Calculated properties

orthorhombic SiS2 [Ibam] by PBE+D3(BJ) => minimum optical phonon frequency ω_min at the Γ point (imaginary modes negative) 84.94 cm^-1, average ε∞ 4.287, mean long-wavelength refractive index 2.070
grattarolaite (Fe3PO7) by PET-OMat-S (machine-learned potential) (remark: not the ground state) => minimum optical phonon frequency ω_min at the Γ point (imaginary modes negative) 38.76 cm^-1
Sn3MgO4 [P4mm] by r²SCAN (remark: doubtful: it includes the strain energy of another functional's geometry) => E_f -1.63 eV per atom
PtAl [R-3m] by r²SCAN => mass density 12.47 g/cc, nearest-neighbor distance averaged over all atoms 2.625 angstrom, a-axis lattice constant 2.910 angstrom, c 12.10 angstrom, minimum Pt–neighbor distance d_min 2.625 angstrom [experiment: PtAl (P213): density 12.8 g/cm³ (X-ray)]
BAs [P6_3/mmc] by vdW-DF (remark: without LO-TO splitting) => maximum zone-center phonon frequency (no LO-TO splitting) 784 cm^-1 [experiment: BAs (zinc blende, F-43m): highest zone-centre phonon 698 cm⁻¹ (single crystal, 294 K, Raman spectroscopy)]
CuPt-ordered In0.5Ga0.5Sb [R3m], under 4 GPa pressure by PET-OMAD-S+D3(BJ) (machine-learned potential) => mean atomic volume 28.4 Å3/atom
cubic NbSrO3 by GGA-PBE (remark: doubtful) => mean density of states in a window of roughly ±0.2 eV centred on EF 0.253 states/eV per atom
CoTlSb [Pna2_1] by GGA-PBE => E_f 0.21 eV per atom
InCr2LiF8 [I422], nonmagnetic calculation by revPBE (remark: doubtful: it includes the strain energy of another functional's geometry) => energy referenced to the state obtained from a ferromagnetic (FM) initial guess 2667 meV per Cr atom
TaHfPb2O6 [P4/mmm], (001) biaxial strain, ε = -1% by GGA-PBEsol => a-axis lattice constant 4.038 angstrom, c 8.194 angstrom, mass density 10.81 g/cc, nearest-neighbor distance averaged over all atoms 2.180 angstrom, minimum first-shell coordination distance d_min of O 2.000 angstrom, first-shell O bond distance (max.) 2.097 angstrom
Na2CuClBr2 [P3m1] by GGA-PBE => E_f -1.16 eV per atom
15R-SiC, (0001) biaxial strain, ε = -1% by HSE => theoretical smallest valence-to-conduction band gap at the same k-point 4.301 eV [experiment: unstrained SiC (cubic, F-43m): smallest direct gap 6.0 eV (300 K)]